First-principles data

| crystal | space group | system | observed | theory | remark | result |
|---|---|---|---|---|---|---|
| beta-GaSe | - | at 1 GPa | GaSe (P63/mmc) at ambient pressure: band gap = 2.0 eV | evGW@r2SCAN | - | calculated band gap 2.11 eV |
| BaP₂Ti | No. 12 | - | - | DFT (PBEsol) | - | volume 21.7 Å³ per atom |
| O₂SrZn | No. 152 | - | - | DFT (PBEsol) | - | mean electronic relative permittivity 4.007; long-wavelength refractive index (mean over directions) 2.002; birefringence (extraordinary less ordinary index) 0.007 |
| ScCd3AlO6 | R3m | - | - | MACE-MPA-0 (machine-learned potential) | - | bulk modulus 125 GPa |
| AlGeP | No. 8 | - | - | r2SCAN meta-GGA | - | lattice constant a 6.774 Å; lattice constant b 3.916 Å; lattice constant c 9.932 Å; density 3.381 g/cm³; mean distance to the nearest neighbour 2.379 Å; mean distance from Ge to its 4 nearest neighbours 2.422 Å |
| TiW | P4/nmm | - | - | EAM (force field) | - | volume 16.7 Å³ per atom |
| MgPbS₃SeSn₂ | No. 6 | - | - | WC | doubtful: it includes the strain energy of another functional's geometry | energy of formation -0.66 eV per atom |
| Ba4ZnCuO6 | C2/m | - | - | r2SCAN meta-GGA | - | calculated band gap 0.99 eV |